- Be4Si2O7(OH)2 [Cmc21]: DFT (LDA) volume per atom 8.5 Å^3/atom [expt.: volume 8.94 Å³/atom (diffraction)]
- alpha-Sr: AM05 volume per atom 53.4 Å^3/atom [expt.: volume 56.32 Å³/atom (diffraction)]